Computed values

optB88-vdW gives orthorhombic Pd₂MgO₃ (Immm) a density of electronic states g(E) within roughly 0.4 eV on either side of the Fermi level of 0.481 states/eV per atom.

hybrid DFT (HSE06) predicts that AgP2 (P21/c) (+1% biaxial strain in the (100) plane) has a calculated band-gap energy of 1.31 eV.

DFT (PBEsol) gives monoclinic AlZnLa (C2/m) an electron-phonon resistivity at 300 K of 65.5 μΩ cm.

LC-ωPBE gives cubic germanous oxide (P2₁3) an average volume per atom of 13.9 Å3/atom.

DFT (r2SCAN) gives trigonal AlGa₂PSb₂ (P3m1) (under biaxial strain of -1% in the (101̄0) plane) (remark: without LO-TO splitting) a highest Γ-point phonon frequency of 359 cm-1.

DFT (PBEsol) gives tetragonal AgLuO (P4/nmm) a lowest q = 0 optical phonon frequency ν_opt (minus sign if imaginary) of 41.97 cm-1.

DFT (r2SCAN) gives monoclinic Ir₃Rb₂CsS₆ (Cm) a calculated band-gap energy of 1.55 eV.

DFT (PBEsol) gives monoclinic Au₂Te₂Se (C2/m) a lowest q = 0 optical phonon frequency ν_opt (minus sign if imaginary) of 32.61 cm-1.

DFT (PBEsol) predicts that monoclinic Cd₄BeMgSe₂Te₄ (C2) ([010] axis strained uniaxially by +1%) has a calculated band-gap energy of 0.90 eV.

EAM (force field) gives hcp metallic silver (+2.25% shear, axes [0001] and [112̄0]) a strain energy Es of 0.805 meV atom⁻¹ and a shear component of the stress tensor of 0.677 GPa.

HSE12 gives rhombohedral OsThH₆ (R3̄m) (+3% biaxial strain parallel to (101̄0), zero out-of-plane strain) a calculated band-gap energy of 3.53 eV.

HSEsol gives trigonal Ti₂WS₅Te (P3m1) (cell parameters taken from WMo₂S₅Te) a calculated band-gap energy of 0.00 eV.

HSE06+BSE predicts that Rb2HgSiSe4 (I-42m) (on the lattice of K2HgSiSe4) has a binding energy Eb of the lowest-energy direct exciton of 0.471 eV and a photon energy of the first optically allowed exciton resonance of 2.491 eV.

PET-OMat-S (machine-learned potential) predicts that orthorhombic GeSi₂ (Imma) ([010] axis strained uniaxially by -1%) has an average volume per atom of 21.3 Å3/atom.

DFT (r2SCAN) predicts that Al3As2N (Cmc21) has a ΔHf of -0.81 eV per atom.

DFT (PBEsol) gives monoclinic Sn₂GeSiO₈ (C2/m) a total (electronic + ionic) dielectric constant of 13.7.

r2SCAN+rVV10 gives C54 titanium disilicide (Fddd) a density of electronic states g(E) within roughly 0.2 eV on either side of the Fermi level of 0.342 states/eV per atom.

PET-OMat-S (machine-learned potential) gives orthorhombic Bi₃AuCu₂Ca₆ (Immm) a Hill shear modulus of 20.19 GPa, a Hill-averaged Young's modulus of 51.11 GPa, a maximum zone-centre phonon frequency ω_max of the modelled cell of 178.9 cm-1, a formation energy referenced to the Fm3̄m phases of Ca₂AuBi and Ca₂CuBi of 0.721 meV atom⁻¹, a ν (Hill average) of 0.266 and an isotropic aggregate VP of 3.240 km s⁻¹.

DFT (PBEsol) predicts that tetragonal perovskite monostrontium ruthenate (I4/mcm) ([001] axis strained uniaxially by +1%) (remark: without LO-TO splitting) has a highest Γ-point phonon frequency of 660 cm-1.

DFT (PBEsol) gives orthorhombic InSc₂YN₄ (Pmm2) (under biaxial strain of -1% in the (010) plane) an average volume per atom of 12.1 Å3/atom.

As measured, AlAg (R-3m) has a volume of 17.18 Å³/atom (diffraction). DFT-LDA predicts that tetragonal AlAg (P4/mmm) has an average volume per atom of 15.8 Å3/atom.

hybrid DFT (HSE06) predicts that tetragonal Be₃Fe (P4/mmm) (remark: not the ground state; doubtful: it relaxed to a cell whose proportions differ from the given one's by over 8%) has a calculated band-gap energy of 0.00 eV.

Measurements on unstrained Pd3Sn (Pm-3m) find a volume of 15.61 Å³/atom (diffraction). DFT (r2SCAN) gives L12 Pd3Sn (Pm-3m) (+1% biaxial strain in the (110) plane) an average volume per atom of 16.2 Å3/atom.

DFT (PBEsol) predicts that Ta2Mo3IrAl2 (P4mm) has a calculated band-gap energy of 0.00 eV.

GFN1-xTB (tight binding) gives tetragonal B₃N₂P (I4̄m2) ([100] axis strained uniaxially by +1.5%) an average volume per atom of 7.9 Å3/atom.

TASK gives Cs2SnCl2I2 (I4/mmm) a me* of 0.33 m_e.

DFT (r2SCAN) predicts that Mg2LuAg (F-43m) (on the lattice of Mg2LaAg) has an electron-phonon resistivity at 300 K of 25.4 μΩ cm.

hybrid DFT (HSE06) predicts that monoclinic SnZnLi₂STe₃ (Cm) has a calculated smallest direct gap of 1.232 eV.

DFT-LDA gives tetragonal MgBaO₂ (P4/mmm) (remark: doubtful: the cell and its end members may not have kept one structure) a formation energy referenced to the Fm3̄m phases of MgO and BaO of 659.6 meV atom⁻¹.

DFT (r2SCAN) predicts that orthorhombic ZnMg₂O₃ (Immm) ([001] axis strained uniaxially by +0.8%) has an average volume per atom of 9.5 Å3/atom.

rev-vdW-DF2 gives Hf2PtSSe5 (P3m1) (at 4 GPa) an average volume per atom of 21.6 Å3/atom.

RS-DDH gives tetragonal Sr₂Ba₂P₂O (I4/mmm) (under biaxial strain of +1% in the (001) plane) a calculated smallest direct gap of 1.437 eV.